First-principles data

tetragonal rutile vanadium(IV) oxide by r2SCAN -> net magnetic moment μ 0.33 μ_B/atom
intermetallic Sc₂HfZr₂Co₂ (space group P1) by HSE06 -> mean density of states in a window of roughly ±0.4 eV centred on E_F 0.826 states/eV per atom
Hf2TiNbSi8 (space group Pm), Ta substituting for Hf (site 1 of 2), 1 in 4 by MACE-MPA-0 (machine-learned potential) -> substitution energy 0.56 eV
Ca₂MgV₂O₈ (calcium magnesium vanadium oxide) (space group R-3m) by r2SCAN (remark: doubtful) -> reciprocal of the direction-averaged inverse hole effective mass 1.829 m_0
Hf₂PtS₆ (hafnium platinum sulfide) (space group P-3m1), neutral hafnium vacancy, 36-atom cell, from the pure elements by r2SCAN+D3(BJ) -> E_form 9.80 eV
ilmenite magnesium metatitanate, copper substitutional on titanium, 1 in 14 by r2SCAN+D3(BJ)-ATM -> theoretical largest energy gap near the Fermi level 2.391 eV, theoretical E_LUMO − E_HOMO 0.000 eV [lab value: undoped MgTiO3 (R-3): band gap = 3.7 eV (298 K)]
RuCo2CuAl4 (space group P4/mmm), Au substituting for Co (site 1 of 2), 1 in 8 by PBEsol -> substitution energy 0.61 eV
CeCoC2 (space group Cc), (010) surface, 5.2 Å film by HISS -> theoretical direct gap E_g,dir 0.757 eV
intermetallic Rh₂Co₄Pt (space group R3m) by vdW-DF2 -> net magnetic moment μ 1.07 μ_B/atom
D022 niobium trialuminide (space group I4/mmm), lead substitutional on niobium, 1 in 9 by PBEsol+DMFT -> largest local d moment surviving at long times in the paramagnet 0.044 μ_B, largest instantaneous d-shell magnetic moment 1.723 μ_B
GaAlSe3, sheet by BEEF-vdW -> electron affinity χ 4.54 eV
intermetallic ScIrGa₂(001) (space group P2₁/m), 14.4 Å film by r2SCAN+SOC -> mean density of states in a window of roughly ±0.2 eV centred on E_F 0.511 states/eV per atom
C4 Hf3 Si2 W3 (space group P3m1) by HSE06 -> second-order elastic constant C33 357.3 GPa, second-order elastic constant C44 190.3 GPa, Poisson's ratio ν_H in the Hill approximation 0.305
Ta₂Ir₂AlSb (tantalum iridium aluminum antimonide) (space group I-42d) by r2SCAN -> a-axis lattice constant 6.104 Å, c lattice constant 12.21 Å, density 13.06 g/cm^3, average nearest-neighbor distance ⟨d_NN⟩ 2.603 Å, minimum interatomic distance 2.583 Å
niobium metal (Nb) (space group Im-3m), barium at a substitutional site, 3.12% Ba by r2SCAN+SOC -> mean density of states in a window of roughly ±0.4 eV centred on E_F 1.310 states/eV per atom
zircon-type gadolinium chromate(V), (110) face, 7.6 Å film by PBEsol -> net magnetic moment μ 1.33 μ_B/atom
intermetallic CoAg (space group P-3m1), nickel substitutional on cobalt (3-fold site), 6.25% Ni by PBEsol -> mean density of states in a window of roughly ±0.4 eV centred on E_F 0.943 states/eV per atom, spin polarisation of the electronic states near the Fermi level -65.55 %, total magnetic moment per cell 24.92 μ_B, maximum spin magnetic moment on a single atom 1.741 μ_B
intermetallic NbSn₂ (space group I4/mcm) by PBEsol -> volume per atom 21.8 Å³ per atom [lab value: NbSn2 (Fddd): volume = 22.12 Å³/atom (diffraction)]
thortveitite-type YDS, tungsten substitutional on yttrium, 1 in 6 by r2SCAN+rVV10 -> total magnetic moment per cell 3 μ_B, maximum spin magnetic moment on a single atom 1.727 μ_B
BaSrAl₄O₈ (barium strontium aluminum oxide) (space group Imm2), hydrogen substitutional on oxygen (site 2 of 3), 12.5% H by HSE06 -> theoretical largest energy gap near the Fermi level 4.573 eV, theoretical E_LUMO − E_HOMO 0.000 eV
intermetallic HfTa₂Nb₂ (space group R-3m) by PET-MAD-S 1.6 (machine-learned potential) -> second-order elastic constant C44 20.89 GPa, Poisson's ratio ν_H in the Hill approximation 0.399, longitudinal sound velocity v_l (polycrystalline) 3.550 km s⁻¹, aggregate shear-wave velocity V_S 1.458 km s⁻¹, Debye temperature from elastic constants 184.4 K
intermetallic Ti₆PtIn (space group Pm-3), neutral indium antisite on the titanium site, 32-atom cell, from the pure elements by BEEF-vdW (remark: doubtful: it includes the strain energy of another functional's geometry) -> E_form 0.77 eV
intermetallic Pt₅Ni₄, (001)-oriented film, about 8 Å thick ({210} on the underlying cubic axes), with Cu for the outermost Ni by r2SCAN -> theoretical E_gap 0.00 eV
intermetallic Ti₂Cr(101) (space group I4/mmm), 5.8 Å film by PBEsol -> workfunction 3.41 eV